Compound	Symmetry	System	Functional	Remark	Result	measured
CoPt$_{3}$Al$_{4}$	R3, no. 146	under 1.5 GPa	PET-OMat-S (machine-learned potential)	-	min. optical phonon freq. at Γ (imag. as negative) 94.22 cm⁻¹	-
PbTe	P63/mmc	+1.6% uniaxial strain along [11-20], other dimensions held	DFT-r2SCAN	without LO-TO splitting	top zone-centre optical mode 105 cm⁻¹	unstrained PbTe (Fm-3m): highest zone-centre phonon = 31.7 cm⁻¹ (a transverse optical mode, at 300 K)
Ag$_{2}$ZnSiSSe$_{3}$	Cm, no. 8	(100) plane strained biaxially by -0.8%	PET-OMAD-S (machine-learned potential)	-	min. optical phonon freq. at Γ (imag. as negative) 41.20 cm⁻¹	-
pyrite-type SiN$_{2}$	-	uniaxial [111] strain of +2%, laterally clamped	GFN1-xTB (tight binding)	-	energy difference ΔE with respect to the unstrained lattice 6.097 meV/atom; tension-positive uniaxial stress 12.50 GPa	-
GaSeI	P2$_{1}$/m, no. 11	-	DFT (LDA)	without LO-TO splitting	top zone-centre optical mode 288 cm⁻¹	-
Ga2B2AsSb3	R3m	-	DFT-PBEsol	-	ΔE$_{f}$ 0.19 eV per atom	-
Y$_{2}$ScAl$_{6}$	P6/mmm, no. 191	using the Y$_{2}$ScGa$_{6}$ cell parameters	DFT (LDA)	doubtful	DOS within ~0.2 eV of E$_{F}$ 0.547 states/eV per atom	-
SrPtGa	P63/mmc	-	SevenNet-l3i5 (machine-learned potential)	-	modulus of rigidity (Hill average) 14.40 GPa; aggregate Young's modulus Y (VRH) 40.06 GPa; elastic stiffness constant C$_{11}$ 96.03 GPa; elastic stiffness constant C$_{12}$ 76.97 GPa; elastic stiffness constant C$_{13}$ 44.57 GPa; elastic stiffness constant C$_{33}$ 62.50 GPa	-
CdZn$_{2}$O$_{3}$	P31m, no. 157	-	SOGGA	doubtful: the gap is so narrow that the bands may be crossed or inverted	computed bandgap 0.09 eV	-
GaAl$_{2}$As$_{3}$	I$\bar{4}$m2, no. 119	(110) plane strained biaxially by +1.2%	PET-OMAD-S (machine-learned potential)	-	directionally averaged lattice thermal conductivity κ$_{L}$ at 300 K 31.59 W m⁻¹ K⁻¹; κ$_{lat}$ ⊥ c at 300 K 34.23 W m⁻¹ K⁻¹; average κ$_{L}$ at 300 K (isotopically pure) 31.88 W m⁻¹ K⁻¹	-
CaZnRuSi2	I-4m2	-	DFT-PBEsol	-	mean atomic volume 16.5 A^3/atom	-
W$_{3}$GeSi$_{2}$	P4/mmm, no. 123	-	PET-MAD-S 1.6 (machine-learned potential)	-	elastic stiffness constant C$_{44}$ 136.2 GPa; ν (Hill average) 0.346; polycrystalline P-wave velocity 5.065 km/s; aggregate shear-wave velocity V$_{S}$ 2.458 km/s; Debye temperature Θ$_{D}$ from the average sound velocity 338.8 K	-
Hf2ZrSe2Te4	P3m1	-0.8% uniaxial strain along [11-20]	DFT-r2SCAN	-	DOS within ~0.2 eV of E$_{F}$ 0.156 states/eV per atom	-
Hf$_{4}$RhPd	P4/mmm, no. 123	-	PET-MAD-S 1.6 (machine-learned potential)	-	modulus of rigidity (Hill average) 44.21 GPa; aggregate Young's modulus Y (VRH) 118.7 GPa; elastic stiffness constant C$_{11}$ 174.5 GPa; elastic stiffness constant C$_{12}$ 106.8 GPa; elastic stiffness constant C$_{13}$ 110.4 GPa; elastic stiffness constant C$_{33}$ 136.3 GPa	-
InNiSn	P4$_{2}$/mmc, no. 131	-	DFT-HSE06	-	computed bandgap 0.00 eV	-
MgNiAgIn	F$\bar{4}$3m, no. 216	-	MS-B86bl	-	ΔE$_{f}$ -0.15 eV per atom	-